Calculated properties

formula & symmetry & case & functional & remark & volume [Å³/atom] & measured \\
\hline
Bi3SbSeTe5 & R3m & pressurized to 1 GPa & DFT (LDA) & - & 30.8 & - \\
PSb2Te4 & R-3m & - & r2SCAN+rVV10 & - & 29.4 & - \\
FeCo2Ge & P4/mmm & -1.6% biaxial strain in the (001) plane & DFT-PBEsol & - & 11.2 & - \\
Pu (plutonium) & I4/mmm & - & MS1 & - & 18.6 & Pu (P21/m): volume = 20.04 Å³/atom (diffraction) \\
intermetallic Sc3Sn & Pm-3m & - & DFT-HSE06 & - & 23.1 & - \\
BaCaSeTe & P2/m & Pm ordering, 67% unlike pairs & DFT-PBEsol & - & 33.3 & - \\
WAlO4 & Immm & - & PET-MAD-S 1.6 (machine-learned potential) & - & 10.1 & WAlO4 (C2/m): volume = 9.78 Å³/atom (diffraction) \\
intermetallic FeCo2Ga & Fm-3m & pressurized to 6 GPa & DFT-PBEsol & - & 11.0 & FeCo2Ga (Fm-3m) at ambient pressure: volume = 11.80 Å³/atom (diffraction) \\
Ga2Al4Sb3As3 & P3m1 & - & DFT (LDA) & - & 25.1 & - \\
intermetallic HfFeRhIn & P-42m & - & DFT-PBEsol & - & 15.4 & - \\
BiSbSeTe2 & C2 & at 2 GPa & DFT-PBEsol & doubtful: the k-mesh, or the interpolation on it, may be too coarse & 28.1 & - \\
CaBi2SiO6 & R3 & - & DFT (LDA) & - & 12.2 & - \\
B2Br3I3 & Pm & pressurized to 8 GPa & HSE06+D3 & - & 24.7 & - \\
Ta2V2CrRh & Cm & - & PET-OMat-S (machine-learned potential) & - & 14.9 & - \\
Li2Ba2AsBi & P-6m2 & - & PET-OMat-S (machine-learned potential) & - & 30.8 & - \\
CO2 & R-3c & at 2 GPa & HSE06+D3 & - & 12.9 & CO2 (Pa-3) at ambient pressure: volume = 14.82 Å³/atom (150 K, diffraction) \\